First-principles data

optB88-vdW gives PbO (lead oxide) in No. 31 a volume of 21 Å³/atom. In experiments on PbO (P4/nmm), the volume is 19.64 Å³/atom (2 K, diffraction).

r²SCAN gives β-Hg (remark: doubtful: it relaxed to a cell whose proportions differ from the given one's by over 8%) a volume of 27 Å³/atom. As measured, Hg (P21/c) has a volume of 45.13 Å³/atom (diffraction).